hexagonal intermetallic Au2CuSn3 in No. 193, +3% (0001) biaxial strain by GGA-PBEsol → volume per atom 22.0 Å³/atom
hexagonal SnC (tin carbide) in No. 194, constrained to the TiC lattice by GGA-PBEsol → DOS near E_F (about ±0.2 eV) 0.173 states/eV per atom, average v_F 5.585 10⁵ m/s, C11 335.4 GPa, C12 448.7 GPa, C13 291.6 GPa, C33 831.6 GPa
cadmium chromium sulfide thiospinel, +2.25% biaxial strain in (001), no Poisson relaxation by GGA-PBE → maximum spin magnetic moment on a single atom 2.765 Bohr magnetons, strain energy E_s 10.54 meV atom⁻¹, average in-plane stress (σ_xx + σ_yy)/2 (tensile > 0) 3.655 GPa [lab value: unstrained CdCr2S4 (normal cubic spinel, Fd-3m): ordered moment 3 μB (single crystal, for Cr, 2 K, SQUID magnetometry)]
Pb2HfTiO6 in Fm-3m, -1% biaxial strain in the (001) plane by MACE-MPA-0 (machine-learned potential) → volume per atom 13.3 Å³/atom
trigonal Al2NP in No. 156, constrained to the Ga2NP lattice by GGA-PBE (remark: without LO-TO splitting) → highest phonon wavenumber at q = 0 (without LO–TO splitting) 596 cm⁻¹
cubic copper gallium nitride (Cu3GaN) in No. 221, pressure: 2.5 GPa by GGA-PBE → volume per atom 12.4 Å³/atom
Al3P2As in I-4m2 by r²SCAN → hole effective mass (harmonic mean over directions) 0.331 m0
cubic magnesium tantalum oxide (MgTaO3) in No. 221 by SevenNet-0 (machine-learned potential) → min. optical phonon freq. at Γ (imag. as negative) -213.3 cm⁻¹
hexagonal diamond Sn in P63/mmc by PET-OMat-S (machine-learned potential) → volume per atom 36.8 Å³/atom [lab value: Sn (I41/amd): volume 27.05 Å³/atom (diffraction)]
cubic barium zirconium hafnium oxide (Ba2ZrHfO6) in No. 225 by LAK → computed E_gap 4.10 eV
monoclinic zirconia in No. 14, +1.5% biaxial strain in (001), no Poisson relaxation by GGA-PBE → strain energy E_s 7.316 meV atom⁻¹, average in-plane stress (σ_xx + σ_yy)/2 (tensile > 0) 6.672 GPa
monoclinic BiAg2SbS4 in No. 12, constrained to the Ag2BiAsS4 lattice by PBEsol+D3 → computed E_g^dir 0.367 eV